Calculated properties

formula	symmetry	case	functional	remark	result	expt.
delafossite LaCuO2	R-3m	-	DSH	-	calculated widest gap near the Fermi level 4.772 eV; calculated gap between filled and empty levels 4.772 eV	-
cubic CoTaSi	#216	-	TM	-	calculated widest gap near the Fermi level 1.269 eV; calculated gap between filled and empty levels 1.269 eV	-
tetragonal Al6PAs5	#115	neutral V_As center (site 1 of 3), 48-atom cell	TASK	doubtful	calculated widest gap near the Fermi level 1.120 eV	-
SrSnHf2O6	R3	neutral O vacancy (next to 2 Hf and 1 Sn), 30-atom cell	r2SCAN meta-GGA	doubtful	calculated widest gap near the Fermi level 1.568 eV	-
orthorhombic MoZn3N4	#31	vanadium substitutional on molybdenum, 1 in 4	HSE06 hybrid DFT	-	calculated widest gap near the Fermi level 3.091 eV; calculated gap between filled and empty levels 0.000 eV	-
rhombohedral V2ZnO4	#160	neutral Va_V center (4-fold site), 28-atom cell	r²SCAN50	-	calculated widest gap near the Fermi level 3.530 eV; calculated gap between filled and empty levels 3.530 eV; net spin moment of the cell 11 μB; largest spin moment on one atom 1.659 μB	-
SnSb4Te7	P-3m1	Pb substituting for Sb (site 1 of 2), 1 in 12	HSE06 hybrid DFT	-	calculated widest gap near the Fermi level 0.247 eV; calculated gap between filled and empty levels 0.000 eV	-
triclinic VBiZn2O6	#2	-	r2SCAN meta-GGA	-	calculated widest gap near the Fermi level 3.019 eV; calculated gap between filled and empty levels 3.019 eV	band gap 2.4 eV (powder, diffuse reflectance)
Cd2Hg2Zn3Te7	Cm	neutral Te vacancy (site 5 of 7), 42-atom cell	HSE06 hybrid DFT	-	calculated widest gap near the Fermi level 1.073 eV; calculated gap between filled and empty levels 1.073 eV	-
tetragonal magnesium dicarbide	#136	Sn_Mg center, 1 in 8	RS-DDH	doubtful	calculated widest gap near the Fermi level 2.039 eV	-
monoclinic NbVO4	#13	-	HSE06 hybrid DFT	-	calculated widest gap near the Fermi level 2.439 eV; calculated gap between filled and empty levels 2.439 eV; largest spin moment on one atom 1.646 μB	-
Mg3Zn5O8	R3m	neutral Zn vacancy (site 2 of 5), 48-atom cell	WC	-	calculated widest gap near the Fermi level 1.206 eV; calculated gap between filled and empty levels 0.000 eV	-
tetragonal Al2In5As7	#119	Hg_In center (site 1 of 3), 1 in 10	r2SCAN meta-GGA	-	calculated widest gap near the Fermi level 0.369 eV; calculated gap between filled and empty levels 0.000 eV	-
orthorhombic yttrium orthotantalate	#31	neutral V_Y center, 24-atom cell	HSE06 hybrid DFT	-	calculated widest gap near the Fermi level 2.701 eV; calculated gap between filled and empty levels 2.701 eV; net spin moment of the cell 3 μB; largest spin moment on one atom 0.889 μB	undoped YTaO4 (phase not stated): optical gap 5.0 eV (luminescence excitation spectrum)
Pb4S3Se	Pmm2	-	DFT-LDA	-	calculated widest gap near the Fermi level 0.296 eV; calculated gap between filled and empty levels 0.296 eV	-
monoclinic Cu2MgP2O8	#5	neutral V_O center (site 2 of 4), 52-atom cell	HSE06 hybrid DFT	doubtful	calculated widest gap near the Fermi level 2.273 eV	-
orthorhombic Sn2PbBaO6	#25	neutral V_O center (site 4 of 4), 40-atom cell	DD-PBE0	-	calculated widest gap near the Fermi level 1.789 eV; calculated gap between filled and empty levels 1.789 eV	-
orthorhombic BaO8Cl2	#70	neutral V_O center (3-fold site), 44-atom cell	WC	-	calculated widest gap near the Fermi level 5.487 eV; calculated gap between filled and empty levels 5.487 eV	-
La2NiPtO6	C2/m	Cr substituting for Ni, 1 in 4	HSE06 hybrid DFT	not the ground state	calculated widest gap near the Fermi level 1.940 eV; calculated gap between filled and empty levels 0.000 eV; net spin moment of the cell 10 μB	-
kesterite-type ZnAg2GeSe4	-	Cl_Se center, 1 in 16	r²SCANh	-	calculated widest gap near the Fermi level 0.768 eV; calculated gap between filled and empty levels 0.768 eV; net spin moment of the cell 1 μB; largest spin moment on one atom 0.230 μB	-
KPO2H2	C2/c	neutral O vacancy, 24-atom cell	HSE06 hybrid DFT	-	calculated widest gap near the Fermi level 4.867 eV; calculated gap between filled and empty levels 4.867 eV	-
tetragonal Ag2BeGeS4	#82	Se_S center, 12.5% Se	HSE06 hybrid DFT	-	calculated widest gap near the Fermi level 2.532 eV; calculated gap between filled and empty levels 2.532 eV	-
rutile SnO2	P42/mnm	-	TM	-	calculated widest gap near the Fermi level 1.331 eV; calculated gap between filled and empty levels 1.331 eV	band gap 3.6 eV (300 K, optical)
monoclinic Al3Ga5As2Sb6	#6	-	r2SCAN meta-GGA	-	calculated widest gap near the Fermi level 0.237 eV; calculated gap between filled and empty levels 0.237 eV	-
monoclinic InZnF5	#15	neutral V_F center (site 2 of 3), 28-atom cell	r²SCAN+D3(BJ)	-	calculated widest gap near the Fermi level 3.321 eV; calculated gap between filled and empty levels 0.000 eV	-
trigonal Sn2Ca6O	#164	neutral Sn_Ca center, 27-atom cell	HSE06 hybrid DFT	-	calculated widest gap near the Fermi level 0.271 eV; calculated gap between filled and empty levels 0.271 eV	-
Ba2SrPbSe4	P2/m	-	GW (G0W0 from r²SCAN)	-	calculated widest gap near the Fermi level 3.228 eV; calculated gap between filled and empty levels 3.228 eV	-
monoclinic Ag2H2OFI	#4	Br_F center, 1 in 4	GW (G0W0 from r²SCAN)	-	calculated widest gap near the Fermi level 2.902 eV; calculated gap between filled and empty levels 2.902 eV	-
orthorhombic Au4FBr3	#35	Zn_Au center (next to 2 Br), 1 in 16	r²SCAN+D3(BJ)	-	calculated widest gap near the Fermi level 0.979 eV; calculated gap between filled and empty levels 0.000 eV	-
tetragonal Al4GaP2As3	#119	-	M06-SX	-	calculated widest gap near the Fermi level 2.346 eV; calculated gap between filled and empty levels 2.346 eV	-
PbGe2Br6	R-3m	neutral Ge-on-Pb antisite, 36-atom cell	GW (G0W0 from PBEsol)	doubtful: the cells may differ in a second way, such as a distortion that only some of them made, so their differences needn't come from the stated change	calculated widest gap near the Fermi level 3.038 eV; calculated gap between filled and empty levels 3.038 eV	-
monoclinic AlGa2PAs2	#5	neutral V_As center (site 3 of 4), 48-atom cell	HSE06 hybrid DFT	-	calculated widest gap near the Fermi level 0.740 eV; calculated gap between filled and empty levels 0.568 eV; net spin moment of the cell 1 μB; largest spin moment on one atom 0.183 μB	-